Calculated properties

Crystal, Symmetry, System, Functional, Cell volume per atom [Å³ per atom], experiment
ordered AlP0.5Sb0.5, R3m, at 2 GPa, LDA, 23.6, -
SrPdAg4, P-6m2, -3% biaxial strain in the (10-10) plane, HSE06, 20.7, -
As6Ga5In3P2, R3m, -, r²SCAN, 24.2, -
IrB (iridium monoboride), P63/mmc, -, WC, 10.4, -
YNi2B2C, I4/mmm, -, r²SCAN, 10.7, -
HgIn2Se3Te, Cm, -, HSE12, 31.1, -
alpha-bismuth, -, +1.6% biaxial strain in the (11-20) plane, HSE12, 36.9, unstrained Bi (R-3m): volume = 35.38 Å³/atom (diffraction)
As2BaTi, P63/mmc, +2.4% biaxial strain in the (0001) plane, SevenNet-0 (machine-learned potential), 26.3, -
Al3As3GaP, Pmm2, -, r²SCAN, 22.2, -
Cs2S2Te, Cmc21, -, r²SCAN, 37.3, -
Al3CaIr2, P4/mmm, -, TM, 16.2, -
Ga4HfPt2Zr, Amm2, -, MACE-MPA-0 (machine-learned potential), 16.9, -
Al4Ir6TaV, I4/mmm, -, SevenNet-0 (machine-learned potential), 14.2, -
AgO2Rb5Te, P4/mmm, -, r²SCAN, 34.1, -
CGe2Si2Sn, P1, -, PET-OMAD-S (machine-learned potential), 18.9, -
Bi2Lu3O6Sb, C2/m, -, r2SCAN+D3(BJ)-ATM, 17.2, -
AlAsBSb, R3m, at 2 GPa, PBEsol, 18.5, -
CsI2, C2/m, -, vdW-DF2, 57.6, -
Ga5N3As2, R3m, +2% biaxial strain in the (10-10) plane, r²SCAN, 15.9, -
Ag3NbS2Te2, Cmm2, -, r²SCAN, 30.1, -
CoCuRuW, Pmmm, -, r²SCAN, 12.7, -
Al3Ga2InP6, P3m1, -, r²SCAN, 21.3, -
zinc-blende ZnSe, F-43m, -3% uniaxial strain along [001], PBEsol, 22.2, unstrained ZnSe (F-43m): volume = 22.55 Å³/atom (diffraction)
N2O2S3, C2/c, at 6 GPa, rVV10, 13.7, -
AcAgOTe, P4/nmm, -, r²SCAN, 23.8, -
CFeY2Zn, P4/mmm, -, HSE06, 17.7, -
Cl2Se2Th, C2/m, -, r2SCAN+D3(BJ), 29.6, -
CoIrNb, P63/mmc, at 4 GPa, optB86b-vdW, 13.8, -
2H-tungsten diselenide, P63/mmc, -, HSE06+D3, 20.2, volume = 20.26 Å³/atom (diffraction)
As2BIn4PSb2, Cm, -1.6% biaxial strain in the (001) plane, r²SCAN, 26.3, -
CdMgZnS3, Cc, -, r²SCAN, 22.4, -
Pt3SrTl2, P6/mmm, -, TM, 21.3, -